First-principles data

| Formula | Space group | System | Method | Remark | Result | measured |
|---|---|---|---|---|---|---|
| PtFe | R-3m | - | DFT (PBEsol) | - | mean atomic volume 13.5 Å^3/atom | PtFe (P4/mmm): volume 13.80 Å³/atom (diffraction) |
| half-Heusler MnPtSb | - | - | DFT (r2SCAN) | - | near-Fermi-level density of states (DOS, window half-width ≈ 0.2 eV) 0.302 states/eV per atom; average Fermi velocity 8.129 10⁵ m/s; spin polarization around the Fermi energy 42.22 %; maximum site-projected spin moment 4.121 μB | ordered moment 4.02 μB (for Mn, XMCD sum rules) |
| 1T-hafnium disulfide | - | +1.5% biaxial strain in the (0001) plane | DFT (r2SCAN) | - | hole effective mass mh* harmonically averaged over directions 0.677 mₑ | - |
| TiGeO₄ | Cmmm | - | DFT (LDA) | - | calculated Eg (direct) 1.075 eV | - |
| monoclinic KO₃Cl | - | - | r2SCAN0 | - | calculated band gap Eg 8.23 eV | band gap 8.0 eV (reflection and photoemission yield spectra) |
| Ga5AlPAs5 | P3m1 | - | SevenNet-0 (machine-learned potential) | - | bulk modulus B 63 GPa | - |
| zirconium silicate | P4/nbm | +4.5% shear strain between [100] and [001] | DFT (PBEsol) | - | E_strained − E_unstrained 6.225 meV atom⁻¹; τ 4.526 GPa | - |
| Sr2SnTiO6 | Fm-3m | at 5 GPa | GLLB-SC | doubtful | conduction-band effective mass 3.16 mₑ | - |